Simulation summary

At the r2SCAN level, cubic strontium zirconate shows an atomic volume of 14.2 A^3/atom. Experimentally, SrZrO3 (Pnma) has a volume of 13.79 Å³/atom (diffraction).
At the r2SCAN level, Mn3NiZnB4 [Imm2] shows an atomic volume of 9.1 A^3/atom.
At the r²SCAN+D4 level, BiAsTeS2 [P21/c, No. 14] shows an atomic volume of 27.4 A^3/atom.
According to r²SCAN+rVV10, Cs2Ge2O3 [R-3m, No. 166] has an atomic volume of 23.0 A^3/atom.
At the r²SCAN+rVV10 level, AlSBr [P3m1, No. 156] shows an atomic volume of 24.7 A^3/atom.
According to r2SCAN, LiB [P-42m] has an atomic volume of 9.6 A^3/atom.
At the r2SCAN level, Mn2CoGe2 [I4/mmm, No. 139] shows an atomic volume of 13.6 A^3/atom.
At the r2SCAN level, CsReH8 [C2/m, No. 12] shows an atomic volume of 14.2 A^3/atom.
According to r²SCAN+U, CoU2O6 [Immm] has an atomic volume of 12.2 A^3/atom.
According to r2SCAN, Sr2ReTcO6 [Fm-3m, No. 225] has an atomic volume of 12.5 A^3/atom.
At the r2SCAN level, HoCd [Pm-3m] shows an atomic volume of 25.4 A^3/atom.
According to r2SCAN, half-Heusler LiCdSb has an atomic volume of 24.9 A^3/atom.
At the r²SCAN+rVV10 level, TlCuFe2O4 [R-3, No. 148] shows an atomic volume of 16.1 A^3/atom.
According to r2SCAN, nickel beryllide [Pm-3m, No. 221] has an atomic volume of 8.7 A^3/atom.
At the HSE06 level, MnCoNiAl [F-43m, No. 216] shows an atomic volume of 12.1 A^3/atom.
At the r2SCAN level, sodium trichloride [Pnma, No. 62] shows an atomic volume of 23.9 A^3/atom.
According to r²SCAN+rVV10, ferrous chloride [R-3m, No. 166] has an atomic volume of 21.1 A^3/atom. Experimentally, it has a volume of 21.91 Å³/atom (diffraction).
At the r2SCAN level, RaNbO3 [P63/mmc, No. 194] shows an atomic volume of 15.1 A^3/atom.
At the r²SCAN+rVV10 level, Ge2SeS [Pmc21] shows an atomic volume of 22.2 A^3/atom.
According to r2SCAN, K4Y3U2S10 [R-3m, No. 166] has an atomic volume of 26.8 A^3/atom.
According to r2SCAN, calcium scandium silicate garnet has an atomic volume of 11.5 A^3/atom. As measured, it has a volume of 11.40 Å³/atom (diffraction).
According to r²SCAN+U, KMnWF6 [P4mm, No. 99] has an atomic volume of 16.4 A^3/atom.
According to r²SCAN+rVV10, LiBa2InS4 [Ama2] has an atomic volume of 25.9 A^3/atom.
At the r2SCAN level, Rb2Li4UO6 [P-3m1, No. 164] shows an atomic volume of 14.0 A^3/atom.
At the r²SCAN+U+rVV10 level, Rb4Mg2FeCl11 [Amm2, No. 38] shows an atomic volume of 27.4 A^3/atom.
At the r²SCAN+rVV10 level, AgAuS [C2/c, No. 15] shows an atomic volume of 20.4 A^3/atom.
At the PBE level, LaAsSe [Pnma, No. 62] shows an atomic volume of 25.9 A^3/atom.
At the rev-vdW-DF2 level, arsine [R3, No. 146] shows an atomic volume of 16.9 A^3/atom.
At the r²SCAN+rVV10 level, Tl2AgSbS4 [Cc, No. 9] shows an atomic volume of 27.0 A^3/atom.
At the PBE level, IrGa [P213] shows an atomic volume of 14.8 A^3/atom. Experiment gives IrGa (Pm-3m) a volume of 13.55 Å³/atom (diffraction).
According to r2SCAN, Pr2MgIrO6 [P21/c] has an atomic volume of 12.3 A^3/atom.
According to r²SCAN+rVV10, KLiSe [P4/nmm, No. 129] has an atomic volume of 23.9 A^3/atom. Experimentally, it has a volume of 24.62 Å³/atom (diffraction).